SCAN run on Si2CGe (space group R3m) finished: density of states at the Fermi energy = 0.207 states/eV per atom, average vF = 8.412 10⁵ m/s
GLLB-SC run on BaAlBO3F2 (space group P-62c) finished: calculated band gap Eg = 10.6 eV [observed: optical gap 7.52 eV (UV absorption edge)]
r2SCAN meta-GGA run on ordered Sn0.125Si0.875C (space group P3m1) finished: calculated band gap Eg = 1.2 eV
BLYP run on β′-AuZn finished: N(E) within ~0.2 eV of EF = 0.257 states/eV per atom, average vF = 14.54 10⁵ m/s
DFT-LDA run on CaYAl8 (space group Cmmm), -1.2% uniaxial strain along [010] finished: N(E) within ~0.2 eV of EF = 0.517 states/eV per atom, strain energy = 0.926 meV/atom, σ (uniaxial, tension positive) = -0.964 GPa
GGA-PBEsol run on Mg3Au (space group P63/mmc), (0001) biaxial strain, ε = +0.8% finished: cell volume per atom = 20 A^3/atom [observed: unstrained Mg3Au (P63/mmc): volume 19.72 Å³/atom (diffraction)]
PET-MAD-S 1.6 (machine-learned potential) run on Sn2GePb (space group P-4m2) finished: C44 = 23.97 GPa, VRH Poisson's ratio = 0.314, longitudinal wave speed cL in a polycrystal = 3.254 km s⁻¹, polycrystalline shear wave velocity = 1.694 km s⁻¹, Debye temperature from elastic constants = 174.8 K
r2SCAN meta-GGA run on FeB-type HfSi (space group Pnma) finished: density of states at the Fermi energy = 0.180 states/eV per atom
GGA-PBEsol run on ScInGa2O6 (space group R3), -3.6% uniaxial strain along [1-100], other dimensions held finished: average electron effective mass = 0.31 m_0
PBE+D3(BJ) run on Hf2ZrSnS8 (space group P2/m), +3.6% biaxial strain in the (001) plane finished: strain energy = 24.39 meV/atom, mean in-plane stress (negative in compression) = 4.838 GPa
GFN1-xTB (tight binding) run on WMoS2Se2 (space group P3m1) finished: calculated direct gap Eg,dir = 1.276 eV [observed: WMoS2Se2 (alloy, P63/mmc): optical gap 1.74 eV (nanostructure, UV-Vis absorbance)]
GGA-PBEsol run on 15R-SiC finished: calculated band gap Eg = 1.8 eV [observed: band gap 3.0 eV (15R, indirect)]
r2SCAN meta-GGA run on Al4PAs2Sb (space group R3m), [0001] axis strained uniaxially by +0.5% finished: lowest optical phonon frequency at Γ (imaginary shown as negative) = 53.94 cm-1
GGA-PBEsol run on Cs2SnSe3 (space group C2/m) finished: average electron effective mass = 0.35 m_0
GGA-PBEsol run on ZrMo3N4 (space group P-3m1) finished: C33 = 760.3 GPa, C44 = 261.9 GPa, VRH Poisson's ratio = 0.234, longitudinal wave speed cL in a polycrystal = 8.482 km s⁻¹, polycrystalline shear wave velocity = 4.997 km s⁻¹, Debye temperature from elastic constants = 758.2 K
PBE0@PBE run on Si2GeO6 (space group C2) finished: calculated direct gap Eg,dir = 7.465 eV
DFT-LDA run on SrCaTa2O6 (space group I-42m), under an applied pressure of 12 GPa finished: N(E) within ~0.2 eV of EF = 0.263 states/eV per atom
PBEsol+D3(BJ) run on InSbSe2Te (space group R3m), (0001) biaxial strain, ε = -1% finished: cell volume per atom = 26 A^3/atom
Stillinger-Weber (force field) run on Cd4SSe2Te (space group P3m1) (remark: without LO-TO splitting) finished: highest Γ-point phonon frequency = 352 cm-1
PET-MAD-S 1.6 (machine-learned potential) run on ZrSiC2 (space group P3m1), +3% uniaxial strain along [1-100], other dimensions held finished: strain energy = 10.76 meV/atom, σ (uniaxial, tension positive) = 8.278 GPa
RPBE run on Co3O4 (space group Fd-3m) (remark: doubtful) finished: cell volume per atom = 10 A^3/atom [observed: volume 9.43 Å³/atom (296 K, diffraction)]
DFT-LDA run on MoRu (space group P4/mmm) finished: N(E) within ~0.2 eV of EF = 1.044 states/eV per atom, average vF = 6.137 10⁵ m/s
GGA-PBE run on Na2SeO4 (space group Fddd) finished: longest O–X distance (X = first-shell neighbor) = 1.676 Å
GGA-PBEsol run on InGa3Al2P6 (space group P-4m2), -3% biaxial (110) strain at constant perpendicular cell length finished: lowest optical phonon frequency at Γ (imaginary shown as negative) = 55.09 cm-1
rev-vdW-DF2 run on GeSc2SeTe3, 2D slab finished: mean 2D Young's modulus = 89.16 N/m
WC run on PbCd4Se5 (space group Imm2), +1.5% biaxial (010) strain at constant perpendicular cell length finished: directionally averaged hole effective mass (harmonic mean) = 1.764 m_0
DFT-LDA run on WMoSe2Te2 (space group P-6m2), +2.4% biaxial strain in the (0001) plane (remark: doubtful: the gap is so narrow that the bands may be inverted) finished: directionally averaged hole effective mass (harmonic mean) = 0.830 m_0
DFT-LDA run on GaBAsSb (space group R3m), under an applied pressure of 2.5 GPa finished: N(E) within ~0.2 eV of EF = 0.355 states/eV per atom, average vF = 9.088 10⁵ m/s
GGA-PBEsol run on ordered GaP0.5Sb0.5 (space group P3m1) finished: ΔHf = -0.2 eV/atom
GGA-PBEsol run on Ti2HfCN2 (space group P3m1) finished: cell volume per atom = 10 A^3/atom
GGA-PBEsol run on ordered GeSe0.5Te0.5 (space group P4/mmm) finished: G_Hill = 37.78 GPa, aggregate Young's modulus Y (VRH) = 91.05 GPa, C11 = 104.3 GPa, C12 = 50.31 GPa, C13 = -1.06 GPa, C33 = 157.7 GPa
HSE03 run on Ba3SeTe2 (space group P-6m2), with the lattice vectors of Pb3SeTe2 finished: calculated direct gap Eg,dir = 2.098 eV